compound  space group  system  theory  remark  result  measured
Sn2Pb3Si3  Cmm2  -  r2SCAN  -  maximum first-shell bond length around silicon 2.719 Å  -
Ti2MoRu  Fm-3m  -  r2SCAN  -  electron-phonon coupling constant λ 0.493; electron mean free path (EMFP) at 300 K 6.314 nm  -
MgScAlO4  Imma  -  DD-r2SCANH  -  calculated bandgap 7.64 eV  -
BeHg4S3Te2  R3m  -  AM05  doubtful: it includes the strain energy of another functional's geometry  ΔHf -0.10 eV atom⁻¹  -
CsNa2InCl6  R3  -  HSE06  -  electron effective mass m* 0.70 m0  -
MgHgO2  R-3m  at 8 GPa  HSE06  -  lattice parameter a 3.115 Å; cell length c 17.92 Å; ρ_calc 8.498 g/cm³; shortest Mg–X distance (X in the first shell) 2.069 Å; maximum first-shell bond length around magnesium 2.069 Å; dilatation ΔV/V -6.984 %  -
TaNbSn  I4mm  -  rVV10  -  ΔHf -0.03 eV atom⁻¹  -
K5AuO2Te  P4/mmm  -  HSE03+SOC  -  electron effective mass m* 0.88 m0  -
Na2AgP  Cmcm  -  PBEsol  without LO-TO splitting  ω_max(Γ) 322 cm⁻¹  -
RhP  Cmcm  -  LDA  -  near-Fermi-level density of states (DOS, window half-width ≈ 0.2 eV) 0.566 states/eV per atom; ⟨vF⟩ 3.740 10⁵ m/s  -
Mg4TeSe3  P63mc  -  r2SCAN  -  ρ_calc 3.432 g/cm³; ⟨dNN⟩ 2.602 Å; lattice parameter a 8.611 Å; cell length c 6.959 Å; avg. distance from Te to its 4 NNs 2.768 Å; avg. distance from Se to its 4 NNs 2.584 Å  -
Mg10GdY  C2/m  -  r2SCAN  -  compression modulus 40 GPa  -
GaCl  C2/m  +1.2% shear strain between [100] and [010]  MACE-MPA-0+D3(BJ) (machine-learned potential)  doubtful: it relaxed to a cell whose proportions differ from the given one's by over 8%  strain energy per atom 0.216 meV per atom; τ 0.199 GPa  -
InAl3N3Sb  Pm  using the InAl3N3As cell parameters  HSE06  -  calculated bandgap 0.00 eV  -
NiAs-type TiS  -  biaxial ε∥ = -0.8%, (10-10) plane  HSE06  -  volume 14.3 Å3/atom  unstrained TiS (P63/mmc): volume = 15.18 Å³/atom (diffraction)
TaW3Ni2  Fmm2  -  SevenNet-l3i5 (machine-learned potential)  without LO-TO splitting  ω_max(Γ) 332 cm⁻¹  -